First-principles data

GGA-PBEsol gives ZnIn2O4 (Pnma, #62) (at 1.5 GPa) an a-axis length of 10.41 Å, a b-axis length of 3.276 Å, a c-axis length of 10.43 Å, a theoretical density of 6.704 g cm⁻³, an average nearest-neighbor distance ⟨d_NN⟩ of 1.997 Å and a shortest bond length from O to its first coordination sphere of 1.849 Å.
In the lab, In2S3 (R-3c) shows a = 6.561, c = 17.57 Å (diffraction). In the lab, In2S3 (β, I41/amd) shows a density of 4.63 g/cm³ (300 K). GGA-PBE predicts that ε-In2S3 has an a-axis length of 6.666 Å, a c-axis length of 17.89 Å, a theoretical density of 4.715 g cm⁻³, an average nearest-neighbor distance ⟨d_NN⟩ of 2.594 Å, a shortest bond length from S to its first coordination sphere of 2.594 Å and a longest S bond length in the first coordination shell of 2.735 Å.
r²SCAN gives ThCoGa4 (Cmcm, #63) (-3% uniaxial strain along [001]) an a-axis length of 4.196 Å, a b-axis length of 15.71 Å, a c-axis length of 6.359 Å, a theoretical density of 9.034 g cm⁻³, an average nearest-neighbor distance ⟨d_NN⟩ of 2.539 Å and a shortest bond length from Ga to its first coordination sphere of 2.302 Å.
r²SCAN predicts that Sc3AlN4 (Pmmm, #47) (+1.5% biaxial strain in the (100) plane) has an a-axis length of 3.089 Å, a b-axis length of 4.518 Å, a c-axis length of 6.305 Å, a theoretical density of 4.112 g cm⁻³, an average nearest-neighbor distance ⟨d_NN⟩ of 2.177 Å and a shortest bond length from N to its first coordination sphere of 2.129 Å.
GGA-PBEsol gives In5P4Sb (R3m) (-1% biaxial strain in the (0001) plane) an a-axis length of 4.199 Å, a c-axis length of 52.54 Å, a theoretical density of 5.090 g cm⁻³, an average nearest-neighbor distance ⟨d_NN⟩ of 2.563 Å, a shortest bond length from P to its first coordination sphere of 2.526 Å and a longest P bond length in the first coordination shell of 2.562 Å.
GGA-PBE gives CsRbI8 (Pc) an a-axis length of 10.73 Å, a b-axis length of 9.131 Å, a c-axis length of 11.52 Å, a theoretical density of 3.941 g cm⁻³, an average nearest-neighbor distance ⟨d_NN⟩ of 3.112 Å and a β (conventional cell) of 112.9 deg.
PBE+D3(BJ) gives TiSnS2Se2 (P2/m, #10) (-1% biaxial strain in the (100) plane) an a-axis length of 5.855 Å, a b-axis length of 3.522 Å, a c-axis length of 6.332 Å, a theoretical density of 4.943 g cm⁻³, an average nearest-neighbor distance ⟨d_NN⟩ of 2.503 Å and a shortest bond length from Sn to its first coordination sphere of 2.562 Å.
Experiment gives InSb (P63mc) a = 4.571, c = 7.522 Å (nanostructure, X-ray diffraction). Experiment gives InSb (cubic, F-43m) a density of 5.78 g/cm³. GGA-PBE gives wurtzite InSb (started as wurtzite) an a-axis length of 4.681 Å, a c-axis length of 7.699 Å, a theoretical density of 5.378 g cm⁻³, an average nearest-neighbor distance ⟨d_NN⟩ of 2.871 Å and a smallest separation between any indium atom and another atom of 2.871 Å.
GGA-PBEsol predicts that Sc3In3GaN7 (R3m, #160) (+2.25% biaxial strain in the (0001) plane) has an a-axis length of 3.272 Å, a c-axis length of 54.02 Å, a theoretical density of 6.438 g cm⁻³, an average nearest-neighbor distance ⟨d_NN⟩ of 2.268 Å, a shortest bond length from Ga to its first coordination sphere of 2.211 Å and a longest Ga bond length in the first coordination shell of 2.215 Å.
GGA-PBEsol predicts that Ir3Co7 (P3m1, #156) (+0.5% biaxial strain in the (0001) plane) has an a-axis length of 2.613 Å, a c-axis length of 20.09 Å, a theoretical density of 13.83 g cm⁻³, an average nearest-neighbor distance ⟨d_NN⟩ of 2.477 Å, a shortest bond length from Co to its first coordination sphere of 2.421 Å and a longest Co bond length in the first coordination shell of 2.613 Å.
GGA-PBEsol gives Sc3InN4 (R-3m, #166) an a-axis length of 3.207 Å, a c-axis length of 31.10 Å, a theoretical density of 5.499 g cm⁻³, an average nearest-neighbor distance ⟨d_NN⟩ of 2.246 Å, a shortest bond length from In to its first coordination sphere of 2.305 Å and a longest In bond length in the first coordination shell of 2.305 Å.
GGA-PBE predicts that InAl5 (C2/m) (+3% uniaxial strain along [001]) has an a-axis length of 5.151 Å, a b-axis length of 8.838 Å, a c-axis length of 5.151 Å, a theoretical density of 3.770 g cm⁻³, an average nearest-neighbor distance ⟨d_NN⟩ of 2.897 Å and a shortest bond length from Al to its first coordination sphere of 2.863 Å.
rev-vdW-DF2 predicts that TaMoSe4 (P-6m2, #187) has an a-axis length of 3.377 Å, a c-axis length of 12.93 Å, a theoretical density of 7.705 g cm⁻³ and an average nearest-neighbor distance ⟨d_NN⟩ of 2.573 Å.
GGA-PBE gives RuCo8Zn7Sb8 (Fm-3m, #225) an a-axis length of 11.62 Å.
GGA-PBE predicts that Ta2NbMoCo8 (P3m1, #156) (+1.6% uniaxial strain along [0001]) has an a-axis length of 4.739 Å, a c-axis length of 7.839 Å, a theoretical density of 11.13 g cm⁻³, an average nearest-neighbor distance ⟨d_NN⟩ of 2.486 Å, a shortest bond length from Ta to its first coordination sphere of 2.749 Å and a longest Ta bond length in the first coordination shell of 2.967 Å.
GGA-PBEsol gives Mg2Cd3Zn3O8 (P3m1) (-1.2% uniaxial strain along [0001]) an a-axis length of 3.371 Å, a c-axis length of 21.78 Å, a theoretical density of 5.502 g cm⁻³, an average nearest-neighbor distance ⟨d_NN⟩ of 2.001 Å, a shortest bond length from Zn to its first coordination sphere of 1.946 Å and a longest Zn bond length in the first coordination shell of 2.021 Å.
GGA-PBEsol gives Hf2Ti3N5 (Immm, #71) (+1.5% biaxial strain in the (010) plane) an a-axis length of 3.113 Å, a b-axis length of 4.326 Å, a c-axis length of 15.53 Å, a theoretical density of 9.064 g cm⁻³, an average nearest-neighbor distance ⟨d_NN⟩ of 2.150 Å and a shortest bond length from Hf to its first coordination sphere of 2.163 Å.
PBE+U predicts that KNa7Mn2O6 (C2/m) has an a-axis length of 11.39 Å, a b-axis length of 4.280 Å, a c-axis length of 11.16 Å and a β (conventional cell) of 92.80 deg.
In the lab, Mg2SiO4 (forsterite (olivine type), Pnma) shows a density of 3.2136 g/cm³ (298 K, X-ray density, X-ray diffraction). GGA-PBEsol predicts that Mg2SiO4 (P-3m1, #164) has an a-axis length of 5.947 Å, a c-axis length of 4.791 Å, a theoretical density of 3.184 g cm⁻³, an average nearest-neighbor distance ⟨d_NN⟩ of 1.774 Å, a shortest bond length from Si to its first coordination sphere of 1.623 Å and a longest Si bond length in the first coordination shell of 1.663 Å.
Experiment gives FePt (P4/mmm) at ambient pressure a = 2.722, c = 3.7 Å. Experiment gives FePt (tetraferroplatinum, tetragonal, P4/mmm) at ambient pressure a density of 15.16 g/cm³. r²SCAN predicts that L10 FePt (P4/mmm) (at 1.5 GPa) has an a-axis length of 2.724 Å, a c-axis length of 3.721 Å, a theoretical density of 15.09 g cm⁻³, an average nearest-neighbor distance ⟨d_NN⟩ of 2.678 Å and a mean bond length between the Pt site and its 12 nearest neighbours of 2.693 Å.
GGA-PBEsol predicts that TiWAl (P-6m2, #187) (at 5 GPa) has an a-axis length of 4.453 Å, a c-axis length of 2.640 Å, a theoretical density of 9.475 g cm⁻³, an average nearest-neighbor distance ⟨d_NN⟩ of 2.594 Å, a shortest bond length from Ti to its first coordination sphere of 2.571 Å and a longest Ti bond length in the first coordination shell of 2.890 Å.
GGA-PBEsol gives Li2Pt5Zn5 (Cmm2, #35) an a-axis length of 5.339 Å, a b-axis length of 8.498 Å, a c-axis length of 8.688 Å, a theoretical density of 11.09 g cm⁻³, an average nearest-neighbor distance ⟨d_NN⟩ of 2.554 Å and a shortest bond length from Pt to its first coordination sphere of 2.511 Å.
When unstrained SiO2 (phase not stated) is measured, the density is 2.65 g/cm³ (crystalline). GGA-PBE gives SiO2 (Imma, #74) (+0.8% biaxial strain in the (100) plane) an a-axis length of 5.253 Å, a b-axis length of 9.761 Å, a c-axis length of 9.001 Å, a theoretical density of 1.729 g cm⁻³, an average nearest-neighbor distance ⟨d_NN⟩ of 1.622 Å and a shortest bond length from O to its first coordination sphere of 1.618 Å.
GGA-PBEsol predicts that Ru2Co2Zn2SiGe (P-4m2) has an a-axis length of 4.083 Å, a c-axis length of 5.782 Å, a theoretical density of 9.500 g cm⁻³, an average nearest-neighbor distance ⟨d_NN⟩ of 2.493 Å, a shortest bond length from Co to its first coordination sphere of 2.486 Å and a longest Co bond length in the first coordination shell of 2.948 Å.